Within PET-OMat-S+D3(BJ) (machine-learned potential), B2Al3AsSb4 (Cm) (remark: without LO-TO splitting) is found to have a top optical phonon of 543 cm-1.
Within BEEF-vdW, Magnéli phase Ti9O17 (+1% (010) biaxial strain) is found to have a density of states within about 0.4 eV of the Fermi level of 0.560 states/eV per atom.
SnNi10SiSe4 (Cmmm) (ε_[001] = -2.4%, uniaxial) was studied in r2SCAN+rVV10, where its longest distance from Ni to its first shell of neighbours equals 2.675 Å and its mean transverse strain equals 0.768 %.
Within r2SCAN+D3(BJ), CdAl2SnO6 (P-3m1) (+2% biaxial strain in the (0001) plane) (remark: doubtful) is found to have a mean in-plane stress, positive in tension of 1.125 GPa.
CO2 (Cc) was studied in SevenNet-l3i5 (machine-learned potential), where its volume equals 8.2 Å³/atom. Experimentally, CO2 (Pa-3) has a volume of 14.82 Å³/atom (150 K, diffraction).
Within HISS, V2Bi3ScO9 (C2/m) is found to have a net moment of 0.13 μB/atom.
Sn8Au2Ni3Co (Pm) was studied in r²SCAN, where its density of states within about 0.4 eV of the Fermi level equals 0.353 states/eV per atom.
Within GGA-PBEsol, NbSrS3 (Pm-3m) is found to have a volume of 22.0 Å³/atom.
CuAu-I-type PdMn was studied in rSCAN, where its density of states within about 0.4 eV of the Fermi level equals 0.332 states/eV per atom and its largest spin moment on one atom equals 4.127 μB. Experimentally, PdMn (CuAuI type, P4/mmm) has an ordered moment of 4.4 μB (for Mn, 298 K, neutron diffraction).
Within r2SCAN0, orthorhombic Bi2Se3 (Pnma) (under uniaxial strain of +1.5% in the [010] direction, other dimensions fixed) is found to have a calculated band gap of 2.33 eV. Experiment gives unstrained Bi2Se3 (tetradymite, R-3m) a band gap of 0.27 eV (298 K).
Within r²SCAN, AlHf4C3 (P63/mmc) (-1% (11-20) biaxial strain) is found to have a strain normal to the (11-20) plane of 0.460 %.
HfSbTe4 (C2/m) (ordered, space group C2/m, 67% unlike pairs) was studied in r2SCAN+D3(BJ), where its lattice constant a equals 15.04 Å, its lattice constant b equals 3.941 Å, its lattice constant c equals 7.375 Å, its density equals 7.042 g/cm³ and its mean distance to the nearest neighbour equals 2.902 Å.
PbSi4 (Imm2) (in the SnSi4 lattice) was studied in TPSS, where its calculated band gap equals 0.00 eV.
Within GGA-PBEsol, LaMg5 (P4/mmm) is found to have a reflectance at 589 nm of 78.91 %, a refractive index at 589 nm of 1.715, an extinction coefficient at 589 nm of 5.016, a refractive index at 193 nm of 0.286 and an extinction coefficient at 193 nm of 1.388.
Within PET-OMAD-S+D3(BJ) (machine-learned potential), SnHfSe4 (P-3m1) (remark: without LO-TO splitting) is found to have a top optical phonon of 259 cm-1.
Within r²SCAN, CuSn2Te2F2 (P-4m2) (remark: doubtful) is found to have a density of states within about 0.4 eV of the Fermi level of 0.393 states/eV per atom.